Computed values

Calculations on Pa2HfSiN2 (I4_1/amd) with r2SCAN yield a calculated band gap of 0.00 eV.
With an optimally tuned hybrid with spin-orbit coupling, we obtain for In2BrCl (Amm2) a calculated band gap of 1.59 eV.
Calculations on Rb2K2Ge9 (I4mm) with r²SCANh yield a calculated band gap of 1.76 eV.
With G0W0 with spin-orbit coupling, we obtain for Y2O2(O2) (P2_1/c) a calculated band gap of 6.40 eV.
With HSE06, we obtain for Tl2ZnSnO6 (Ibca) a calculated band gap of 1.33 eV.
With r2SCAN, we obtain for Li2ZnBe3B2O8 (P-4) a calculated band gap of 5.86 eV.
Calculations on Zr2Ta2GaB6 (R-3m) with r2SCAN yield a calculated band gap of 0.00 eV.
Calculations on MgAl2Te4 (Fd-3m) with HSE06 yield a calculated band gap of 1.28 eV.
With GW (G0W0 from r²SCAN), we obtain for SiO2 (silicon dioxide) (I-43m) a calculated band gap of 9.85 eV. When SiO2 (phase not stated) is measured, the band gap is 9.0 eV (300 K).
Calculations on BeZn2P2 (P4_2/nmc) with r2SCAN yield a calculated band gap of 1.00 eV.
Calculations on Ba2TiSnO6 (Amm2) with HSE06 yield a calculated band gap of 3.81 eV.
Calculations on HgTe (P3221) with r²SCAN+rVV10 yield a calculated band gap of 0.69 eV. Experimentally, HgTe (F-43m) has a band gap of 0 eV (a semimetal, at an unstated temperature).
With DD-r²SCANH with spin-orbit coupling, we obtain for YBiHf2O8 (P1) a calculated band gap of 3.52 eV.
With r2SCAN, we obtain for Zn8TeSe7 (F-43m) a calculated band gap of 1.60 eV.
Calculations on Sr2PbTiO6 (P2_1/c) with r2SCAN yield a calculated band gap of 2.30 eV.
With G0W0 with spin-orbit coupling, we obtain for Ca3MgHf3ZrO12 (P1) a calculated band gap of 6.63 eV.
With r2SCAN, we obtain for Hf2B2C (R-3m) a calculated band gap of 0.00 eV.
Calculations on La3Ti4O12 (Pnma) with r2SCAN yield a calculated band gap of 0.00 eV.
With r2SCAN, we obtain for Sc3P (Cmcm) a calculated band gap of 0.00 eV.
With r²SCAN+rVV10, we obtain for SrNiTeO6 (P312) a calculated band gap of 1.71 eV.
Calculations on inverse spinel Mg2SnO4 (Imma) with DD-r²SCANH with spin-orbit coupling yield a calculated band gap of 6.09 eV.
With HSE06, we obtain for PbHg3CdZn4Sn3O16 (P1) a calculated band gap of 1.51 eV.
With HSE06, we obtain for BaSrO2 (R-3m) a calculated band gap of 4.00 eV.
With HSE06, we obtain for Al2CO (Pna21) a calculated band gap of 3.95 eV.
Calculations on W2Mn3Ge (P6_3/mmc) with r2SCAN yield a calculated band gap of 0.00 eV.
With HSE06, we obtain for CaRh2O4 (Pnma) a calculated band gap of 2.75 eV.
Calculations on In2TeO6 (indium tellurate) (P321) with HSE06 yield a calculated band gap of 3.09 eV.
Calculations on Pd4Al9O16 (P-3m1) with r2SCAN yield a calculated band gap of 0.00 eV.
Calculations on Tl2Cd5Te3F6 (I-4m2) with HSE06 yield a calculated band gap of 2.20 eV.
With HSE06, we obtain for NaCuSi3S7 (P3_1) a calculated band gap of 1.90 eV.
Calculations on Zn8TeSe2S5 (C2) with DD-r²SCANH with spin-orbit coupling yield a calculated band gap of 3.14 eV.
With HSE06, we obtain for NaBaTiSbO6 (P4/nmm) a calculated band gap of 4.01 eV.